First-principles data

| Crystal | Symmetry | Case | Theory | Remark | Result | measured |
|---|---|---|---|---|---|---|
| Al2BN3 | - | sheet, -2% biaxial strain in its plane | DFT-PBEsol | without LO-TO splitting | maximum zone-center phonon frequency (no LO-TO splitting) 1257 cm⁻¹ | - |
| GaB3N2P2 | Imm2 | - | MACE-MPA-0+D3(BJ) (machine-learned potential) | doubtful: it relaxed to a cell whose proportions differ from the given one's by over 8% | min. optical phonon freq. at Γ (imag. as negative) 34.05 cm⁻¹ | - |
| GaFe3P | Pm-3m, No. 221 | - | WC | - | magnetic moment 1.0 Bohr magnetons per atom | - |
| LaSb5O12 | R-3m, No. 166 | - | HSEsol | - | calculated direct gap Eg,dir 4.629 eV | - |
| Hg4S3Se | P3m1 | - | PET-MAD-S 1.6 (machine-learned potential) | - | elastic stiffness coefficient c44 10.80 GPa; VRH Poisson's ratio 0.384; speed of sound (longitudinal, polycrystalline) 3.028 km s⁻¹; transverse wave speed cT in a polycrystalline solid 1.312 km s⁻¹; Debye temperature ΘD from the average sound velocity 147.1 K | - |
| SnCd2SiO6 | R3, No. 146 | - | DFT-PBEsol | - | ρ 6.647 g/cc; average nearest-neighbor distance 1.922 Å; unit-cell edge length a 5.228 Å; c 14.80 Å; mean distance between the cadmium site and the 6 closest atoms 2.343 Å | - |
| W2Se3S | - | nanosheet | r2SCAN+rVV10 | - | calculated VBM–CBM gap 1.8 eV | - |
| Zr4CSb4 | I4/mmm, No. 139 | - | HSEsol | - | calculated VBM–CBM gap 0.0 eV | - |
| Ni6FeMn | P4/mmm, No. 123 | under biaxial strain of -0.8% in the (001) plane | PET-OMat-S (machine-learned potential) | - | average volume per atom 11 A^3/atom | - |
| NbVRb2O6 | Fm-3m, No. 225 | - | DFT-PBEsol | - | average volume per atom 12 A^3/atom | - |
| γ-Ti3Na2Cl8 | - | - | revTPSS | - | calculated direct gap Eg,dir 0.519 eV | - |
| Sr2RuNbO6 | C2/m | -2% uniaxial strain along [010] | DFT-PBE | - | magnetic moment 0.1 Bohr magnetons per atom | - |
| Zn7MgO8 | Pm, No. 6 | -0.8% uniaxial strain parallel to [010] | DFT-PBE | - | electron band mass 0.17 m0 | - |
| Nb3WS8 | Imm2 | - | GFN1-xTB (tight binding) | doubtful: this method may have relaxed the cell to another structure than the given one; without LO-TO splitting | maximum zone-center phonon frequency (no LO-TO splitting) 378 cm⁻¹ | - |
| GeSb2Te4 | - | sheet | PET-OMAD-S (machine-learned potential) | - | in-plane ⟨Y2D⟩ 55.40 N/m | - |
| NbTaAg2O6 | R3, No. 146 | - | MACE-MPA-0 (machine-learned potential) | - | formation energy from the elements -2.0 eV/atom | - |
| beta-Ge3N4 | - | - | PBE0+D3(BJ) | - | calculated direct gap Eg,dir 4.040 eV | - |
| WZr4C5 | R-3m, No. 166 | under biaxial strain of +1% in the (0001) plane | PET-OMAD-S (machine-learned potential) | - | average volume per atom 12 A^3/atom | - |
| Ga2SeS | - | sheet | DFT-r2SCAN | - | E_vac − E_CBM 3.7 eV | - |
| Sc2MgSe4 spinel | - | - | rVV10 | - | calculated VBM–CBM gap 1.0 eV | optical gap = 2.3 eV (a weak edge, below a stronger one near 2.8 eV, at 295 K, from a Tauc plot of absorption, on a powder) |
| YbMn2SbBi | P3m1, No. 156 | -0.8% uniaxial strain parallel to [0001] | DFT-PBEsol | 4f moments left out | magnetic moment 0.0 Bohr magnetons per atom | - |
| SiC | Ama2, No. 40 | - | DFT-PBEsol | - | ρ 2.998 g/cc; average nearest-neighbor distance 1.707 Å; unit-cell edge length a 2.874 Å; lattice parameter b 9.091 Å; c 6.800 Å; mean distance between the carbon site and the 4 closest atoms 1.810 Å | SiC (phase not stated): density = 3.22 g/cm³ (298 K) |
| Ag2Li | P-62m, No. 189 | - | MACE-MPA-0 (machine-learned potential) | without LO-TO splitting | maximum zone-center phonon frequency (no LO-TO splitting) 311 cm⁻¹ | - |
| TiZrSr2O6 | Fm-3m, No. 225 | under biaxial strain of -1% in the (111) plane | DFT-r2SCAN | - | calculated VBM–CBM gap 2.9 eV | - |
| anti-Ruddlesden-Popper Ba4Sb2O | I4/mmm, No. 139 | -3% uniaxial strain parallel to [110] | DFT-PBE | - | average volume per atom 36 A^3/atom | unstrained Ba4Sb2O (I4/mmm): volume = 33.55 Å³/atom (diffraction) |
| V3Fe4AgO12 | C2/m, No. 12 | - | DFT-r2SCAN | - | largest atomic spin magnetic moment 4.030 μB | - |
| GaAlAs2 | P3m1 | +3.6% biaxial strain in the (0001) plane | DFT-r2SCAN | - | hole effective mass (harmonic mean over directions) 0.171 m0; energy relative to the unstrained structure 29.93 meV/atom; average in-plane stress (tensile positive) 5.544 GPa | - |
| Al6MoTi | C2/m, No. 12 | - | EAM (force field) | doubtful: it relaxed to a cell whose proportions differ from the given one's by over 8% | min. optical phonon freq. at Γ (imag. as negative) 76.03 cm⁻¹ | - |
| MoTiN2 | P-3m1, No. 164 | under biaxial strain of +1.5% in the (0001) plane | AM05 | - | average Fermi velocity 3.210 10⁵ m/s | - |
| Sn3C2Ge | P63mc, No. 186 | - | PET-OMat-S (machine-learned potential) | - | min. optical phonon freq. at Γ (imag. as negative) 32.21 cm⁻¹ | - |
| AsCl3 | P212121, No. 19 | -2% uniaxial strain parallel to [001] | r2SCAN+D3(BJ) | - | average volume per atom 27 A^3/atom | - |
| WS2 | P63/mmc, No. 194 | ε = +4.5% along [1-100], all other strain components zero | PBE+D3(BJ) | - | average nearest-neighbor distance 2.413 Å; shortest W–neighbor distance in the first coordination shell 2.413 Å; first-shell W bond distance (max.) 2.444 Å | - |